Compound; Space group; Method; Bulk modulus [GPa]; lab value
Zn₄B₆O₁₃; I4̄3m, #217; r2SCAN+rVV10; 205; bulk modulus 196 GPa (from ultrasonic elastic constants)
AgCuSnTe₃; P2₁/m, #11; r2SCAN+rVV10; 42; -
Y₂SiTe; I4₁/amd, #141; r2SCAN+rVV10; 66; -
ordered MgSe₀.₇₅S₀.₂₅; R3m, #160; r2SCAN+rVV10; 53; -
NaCrF4; P21/c; r2SCAN+U; 50; -
BaCu₂O₃; Cmmm, #65; r2SCAN+U; 98; -
ScMo2O6; P21; r2SCAN+U; 215; -
In₅Se₈; F4̄3m, #216; r2SCAN; 44; -
Sc₄N₃; R3̄m, #166; r2SCAN; 143; -
Ca₅CdO₆; C2/m, #12; r2SCAN; 121; -
Sc₅Se₅S; C2/m, #12; r2SCAN; 77; -
CaHg₂Cd; Fm3̄m, #225; r2SCAN+rVV10; 53; -
Er₄O₄S₃; Amm2, #38; r2SCAN; 109; -
ordered TlTe₀.₇₅Se₀.₂₅; I4/mcm, #140; r2SCAN+rVV10; 35; -
SiNCl; Pca21; r2SCAN; 30; -
half-Heusler MgCuBi; F-43m; r2SCAN; 64; -
CaV₂O(PO₄)₂; Pnma, #62; r2SCAN+U; 100; -
FeGa₂Al₆; P1̄, #2; r2SCAN; 82; -
CaB₂O₄; Pbcn, #60; r2SCAN+rVV10; 88; -
TiTa₃B₄; Cm, #8; r2SCAN; 280; -
BiHg₂I₂; P1̄, #2; r2SCAN+rVV10; 17; -
AlSiSe3; P-31m; r2SCAN+rVV10; 37; -
Co₂Al₃; P3̄m1, #164; r2SCAN; 125; -
Sc₂BiSe; P6̄m2, #187; r2SCAN+rVV10; 73; -
NiAlW₂O₈; P1, #1; r2SCAN+U; 205; -
LaPd8Cu4; I4/mmm; r2SCAN; 154; -
SrCa₃Cu; P2₁/m, #11; r2SCAN; 16; -
ZnGaON; Pmc21; r2SCAN; 160; -
Fe₅Pd₇; C2/m, #12; r2SCAN; 176; -
Y₂CuSe; Cmcm, #63; r2SCAN+rVV10; 80; -
CaYIn; P6₃/mmc, #194; r2SCAN; 45; -
LuMoO₄; P1̄, #2; r2SCAN; 112; -